Crystal, Space group, Case, Method, Remark, Result, experimental value
tetragonal BaO₂, -, -, GW (G0W0@PBEsol), -, calculated band gap 3.99 eV, -
MnFeNi₂, P4/mmm, -1% biaxial strain in the (001) plane, PBE, -, net magnetic moment 0.00 μB/atom, -
NbWMo₂Se₈, Pmm2, -1.5% biaxial strain in the (010) plane, LDA, doubtful, density of states within about 0.4 eV of the Fermi level 0.300 states/eV per atom, -
bcc Fe, Im-3m, -, LDA, -, density of states within about 0.2 eV of the Fermi level 0.948 states/eV per atom; mean Fermi velocity 4.280 10⁵ m/s; spin polarisation near the Fermi level 40.02 %; largest spin moment on one atom 2.052 μB, "ordered moment = 2.18 μB (for Fe, spin moment, 3d plus 4s, neutron diffraction)"
RbLaS2, R-3m, -1.6% uniaxial strain along [0001], HSE06@PBE, -, calculated smallest direct gap 3.837 eV, -
defect chalcopyrite HgGa₂S₄, -, -1% uniaxial strain along [001], CHGNet 0.3.0 (machine-learned potential), -, volume 23.8 Å³/atom, unstrained HgGa2S4 (I-4): volume = 22.21 Å³/atom (diffraction)
InGa₃O₆, R-3, R-3 order with 12% unlike pairs, GFN1-xTB (tight binding), -, volume 11.1 Å³/atom, -
Ba₃Y₂O₅F₂, I4/mmm, -, WC, -, calculated band gap 3.76 eV, -
YBCO (YBa2Cu3O7), -, -3% biaxial strain in the (010) plane, PBEsol, -, "density of states within about 0.4 eV of the Fermi level 0.335 states/eV per atom; energy relative to the unstrained cell 15.94 meV/atom; mean in-plane stress, positive in tension -6.934 GPa", -
ScGa₂AlO₆, R3, -0.5% uniaxial strain along [11-20], LDA, -, calculated smallest direct gap 3.839 eV, -
tetragonal PbTiO3, P4mm, -, r2SCAN, -, hole mass (harmonic mean over directions) 0.521 m_e, -
GaAl₃AsSb₃, Cm, "+2% biaxial strain in the (100) plane, other dimensions held", PBEsol, -, calculated smallest direct gap 0.189 eV, -
TiPt3Si4, Pm, -, PBE, -, lattice constant a 5.585 Å; lattice constant b 3.573 Å; lattice constant c 6.219 Å; density 9.973 g/cm³; mean distance to the nearest neighbour 2.464 Å; β of the conventional cell 90.12 °, -
GaAlAs₂, Cm, -, GFN1-xTB (tight binding), -, volume 22.8 Å³/atom, -
BaCu₃Ga₄, P4/mmm, -, r2SCAN, -, density of states within about 0.2 eV of the Fermi level 0.428 states/eV per atom, -
La2MnFeO6, Fm-3m, -, LDA, -, density of states within about 0.2 eV of the Fermi level 0.247 states/eV per atom; spin polarisation near the Fermi level -99.13 %; largest spin moment on one atom 3.510 μB, -